Computed values

Q: What does r2SCANh give for wurtzite cadmium(II) telluride [#186] (applied [0001]–[11-20] shear of +3%)?
A: The theoretical smallest direct gap is 1.654 eV.
As measured, CdTe (P63mc) has a band gap of 1.47 eV (film, UV-Vis absorption).

Q: What does PET-OMat-S (machine-learned potential) give for Co4Ga3V [#139]?
A: The formation energy is -0.3 eV/atom.